First-principles data

compound  space group  system  method  remark  result  experimental value
Mg7Sn  P-6m2  -  WC  -  volume 22.6 Å³/atom  -
hafnium diantimonide  Pnma  -  OFR2  -  density of states within about 0.4 eV of the Fermi level 0.228 states/eV per atom  -
Ag2CaCs2MgS4  C222  -  DFT-HSE06  -  theoretical band gap 3.51 eV  -
Br2ClHTl4  P2/m  -  vdW-DF-C09  -  hole mass (harmonic mean over directions) 0.456 m_e; shear modulus (Hill average) 7.16 GPa; Young's modulus (Hill average) 19.27 GPa; Poisson's ratio (Hill average) 0.346; longitudinal speed of sound in a polycrystal 2.101 km/s  -
DyIrAl2  Cmcm  -  MACE-MPA-0 (machine-learned potential)  not the ground state  volume 19.1 Å³/atom  -
Co2IrSi5Ti  P3m1  +1% biaxial strain parallel to (0001), zero out-of-plane strain  DFT-r2SCAN  -  density of states within about 0.2 eV of the Fermi level 0.487 states/eV per atom; energy relative to the unstrained cell 3.266 meV/atom; mean in-plane stress, positive in tension 3.929 GPa  -
LiAgHgSnS3Te  Cm  -  DFT-r2SCAN  -  volume 26.2 Å³/atom  -
thallous oxide  R-3m  +1.5% strain along [11-20], no Poisson relaxation  r2SCAN+D3(BJ)  -  energy relative to the unstrained cell 0.643 meV/atom; uniaxial stress, positive in tension 0.828 GPa  -
PdPt4  C2/m  +1% strain along [010], no Poisson relaxation  DFT-r2SCAN  -  density of states within about 0.2 eV of the Fermi level 1.816 states/eV per atom; energy relative to the unstrained cell 1.632 meV/atom; uniaxial stress, positive in tension 3.132 GPa  -
gold trichloride  P21/c  1.5 GPa  r2SCAN+D3(BJ)  -  volume 23.8 Å³/atom  AuCl3 (P21/c) at ambient pressure: volume = 26.81 Å³/atom (diffraction)
tantalum disilicide  Pnma  lattice fixed to that of MoSi2  MS0  -  density of states within about 0.4 eV of the Fermi level 0.441 states/eV per atom  -
As2BaCl8  C2/m  -  DFT (LDA)  -  theoretical smallest direct gap 2.706 eV  -
ordered Sc0.4In0.4Al0.2N  R3m  ordering with R3m symmetry, 25% of pairs unlike  DFT-PBEsol  -  volume 11.2 Å³/atom  -
AlCuSe4Ti  I-4  -  DFT-PBEsol  -  extinction coefficient at 193 nm 1.386  -
As2CoMo  P63/mmc  -  DFT-r2SCAN  -  bulk modulus 185 GPa  -
Mo5Ta3  P4/mmm  -  HSE12s  -  lowest optical phonon at the zone centre (negative if imaginary) 59.79 cm⁻¹  -
Zr10PdPt  C2/m  -  DFT-PBEsol  -  volume 20.5 Å³/atom  -
CuMn2Se4  C2/m  -  DFT-HSE06  -  density of states within about 0.2 eV of the Fermi level 0.302 states/eV per atom; spin polarisation near the Fermi level 99.25 %; largest spin moment on one atom 4.223 μB  -
AlRu5W4  P4/mmm  -  BEEF-vdW  -  density of states within about 0.2 eV of the Fermi level 0.899 states/eV per atom  -
Y2SeO6  I-42m  on the lattice of Y2SO6  DFT (LDA)  -  mean electron mass 0.66 m_e  -
AuSb2Si4  C2/m  -  rev-vdW-DF2  -  density of states within about 0.2 eV of the Fermi level 0.330 states/eV per atom  -
Sb2B2P3As  P3m1  -  DFT-PBEsol  -  energy of formation 0.01 eV/atom  -
NaBaTiBiO6  F-43m  +0.5% biaxial strain in the (001) plane  DFT-PBEsol  doubtful  mean electron mass 0.35 m_e  -
Cs4Cu2PBi  Amm2  -  WC  -  hole mass (harmonic mean over directions) 1.136 m_e  -